{"formula": "SnGeSi2O8", "sg": "Cmm2", "xc": "PBEsol", "formation energy per atom [eV atom⁻¹]": -2.22}
{"formula": "GaBSbP", "sg": "I2_12_12_1", "xc": "GLLB-SC", "remark": "doubtful: the gap is so narrow that the bands may be inverted", "conduction-band effective mass [m0]": 0.29}
{"formula": "Pt2CuAl6", "sg": "I4/mmm", "xc": "SevenNet-0 (machine-learned potential)", "Hill shear modulus [GPa]": 25.34, "Young's modulus E in the Hill approximation [GPa]": 70.64, "elastic tensor component C11 [GPa]": 145.6, "elastic tensor component C12 [GPa]": 77.30, "elastic tensor component C13 [GPa]": 102.3, "elastic tensor component C33 [GPa]": 148.9}
{"formula": "NaLiY2Se4", "sg": "C2/m", "case": "(010) surface, 6.1 Å film", "xc": "vdW-DF2", "electron affinity [eV]": 3.24}
{"formula": "Hf2TiCN2", "sg": "P3m1", "xc": "PBEsol", "remark": "without LO-TO splitting", "highest phonon wavenumber at q = 0 (without LO–TO splitting) [cm-1]": 619}
{"formula": "Al5GaN6", "sg": "P31m", "case": "(10-10) surface, 4.7 Å film", "xc": "HSE06", "calculated electronic band gap [eV]": 3.13}
{"formula": "La2B3C", "sg": "Amm2", "xc": "r2SCAN", "average DOS within approximately ±0.4 eV of the Fermi level [states/eV per atom]": 0.426}
{"formula": "magnesium metavanadate(010) surface", "sg": "C2/m", "case": "3.5 Å film", "xc": "PBE", "electron affinity [eV]": 4.91}
{"formula": "KCaCO3F(11-20) surface", "sg": "P-6m2", "case": "12.9 Å film", "xc": "LDA", "electron affinity [eV]": 2.19}
{"formula": "ZrTaNbMo3C6", "sg": "Pm", "xc": "WC", "average DOS within approximately ±0.4 eV of the Fermi level [states/eV per atom]": 0.418}
{"formula": "ordered Ga0.2Al0.8Sb(100) surface", "sg": "Imm2", "case": "6.5 Å film", "xc": "PBEsol", "remark": "doubtful", "electron work function [eV]": 4.85}
{"formula": "hafnium germanate(100) surface", "sg": "Cmmm", "case": "16.5 Å film", "xc": "PW91", "ionization potential (IP) [eV]": 7.71}
{"formula": "2H-tungsten diselenide", "case": "neutral lithium in an interstitial position (Li(i)), under +1% of biaxial strain in the (0001) plane, 24-atom cell, Se-rich", "xc": "r²SCAN+rVV10", "remark": "doubtful: it includes the strain energy of another functional's geometry", "defect formation enthalpy ΔHf [eV]": 0.06}
{"formula": "ScTaC2", "sg": "R-3m", "xc": "PET-OMAD-S (machine-learned potential)", "softest optical mode frequency at q = 0 (negative if unstable) [cm-1]": 192.9}
{"formula": "SnSb2Te4", "sg": "R-3m", "case": "isolated sheet, 1 layer", "xc": "LAK", "ionization potential (IP) [eV]": 4.78}
{"formula": "PdAu2", "sg": "I4/mmm", "xc": "LDA", "average DOS within approximately ±0.2 eV of the Fermi level [states/eV per atom]": 0.371, "mean Fermi velocity ⟨vF⟩ [10⁵ m/s]": 8.450}
{"formula": "Ga2AlN3(11-20) surface", "sg": "P3m1", "case": "9.5 Å film", "xc": "LDA", "remark": "doubtful: it includes the strain energy of another functional's geometry", "surface formation energy [J/m^2]": 2.24}
{"formula": "AlGaO3", "sg": "Cm", "xc": "PBEsol", "density [g/cc]": 4.804, "mean NN distance [angstrom]": 1.827, "cell parameter a [angstrom]": 12.04, "b [angstrom]": 2.984, "unit-cell parameter c [angstrom]": 5.738, "angle β between the conventional lattice vectors a and c [degrees]": 103.9}
{"formula": "ZrSnS4", "sg": "P2/m", "case": "isolated sheet, 1 layer", "xc": "PBE+D3(BJ)", "remark": "doubtful: the gap is so narrow that the bands may be inverted", "conduction-band effective mass [m0]": 0.36}
{"formula": "chalcopyrite zinc silicon phosphide(110) surface", "sg": "I-42d", "case": "3.8 Å film", "xc": "LDA", "calculated electronic band gap [eV]": 1.46, "expt.": "ZnSiP2 (chalcopyrite, I-42d): band gap = 2.13 eV (300 K, pseudodirect, undoped)"}
{"formula": "hcp ruthenium(0001) surface", "sg": "P6_3/mmc", "case": "8.6 Å film", "xc": "PBEsol", "electron work function [eV]": 5.15, "expt.": "work function = 5.4 eV ((0001) face)"}
{"formula": "rhombohedral bismuth selenide", "case": "isolated sheet, 3 layers", "xc": "PBE+D3(BJ)", "mean NN distance [angstrom]": 2.904, "out-of-plane distance between the outermost atoms [angstrom]": 26.04, "mean interlayer spacing ⟨d⟩ [angstrom]": 9.512}
{"formula": "PtTe", "sg": "R-3m", "xc": "PBEsol", "cell parameter a [angstrom]": 3.963, "unit-cell parameter c [angstrom]": 19.83, "expt.": "a = 3.963, c = 19.983 Å (ZrCl type, monoclinic structure described in idealised rhombohedral symmetry, hexagonal axes)"}
{"formula": "LaCu3Ni2", "sg": "Cmmm", "xc": "PET-OMat-S (machine-learned potential)", "transverse wave speed cT in a polycrystalline solid [km s⁻¹]": 2.396, "Debye temperature from elastic constants [K]": 323.7, "expt.": "LaCu3Ni2 (Haucke compound, P6/mmm): Debye temperature = 322.9 K (polycrystal, calorimetric, low-temperature calorimetry)"}
{"formula": "W2AlN", "sg": "P6_3/mmc", "xc": "PET-MAD-S 1.6 (machine-learned potential)", "volume [Å³ per atom]": 12.6}
{"formula": "ordered W0.75Mo0.25", "sg": "Cmmm", "xc": "PBEsol", "formation energy per atom [eV atom⁻¹]": 0.00}
{"formula": "Fe3Pt", "case": "film, in (111) orientation,, about 9 Å thick, with Ni for the outermost Fe", "xc": "PW91", "average DOS within approximately ±0.2 eV of the Fermi level [states/eV per atom]": 0.999, "maximum local spin moment [μ_B]": 2.875}
{"formula": "In2SbBi", "sg": "P21/m", "xc": "PBEsol", "cell parameter a [angstrom]": 4.866, "b [angstrom]": 4.831, "unit-cell parameter c [angstrom]": 9.679, "density [g/cc]": 8.180, "mean NN distance [angstrom]": 3.038, "angle β between the conventional lattice vectors a and c [degrees]": 90.00}
{"formula": "ScZrGa2Ge2", "sg": "Amm2", "case": "neutral vacancy on the gallium sublattice (V(Ga)) (site 1 of 2), 36-atom cell, from the pure elements", "xc": "PBEsol", "defect formation enthalpy ΔHf [eV]": 1.05}
{"formula": "alpha-NaH2N", "xc": "PET-OMAD-S (machine-learned potential)", "formation energy per atom [eV atom⁻¹]": -0.41, "expt.": "formation enthalpy = -118.8 kJ/mol (298 K)"}
{"formula": "wurtzite zinc oxide", "sg": "P6_3mc", "xc": "HSE06", "calculated electronic band gap [eV]": 2.41, "expt.": "band gap = 3.2 eV (bulk)"}
{"formula": "A15 Mo3Ga", "sg": "Pm-3n", "case": "neutral Ga vacancy, 32-atom cell", "xc": "PBE", "average DOS within approximately ±0.4 eV of the Fermi level [states/eV per atom]": 0.492}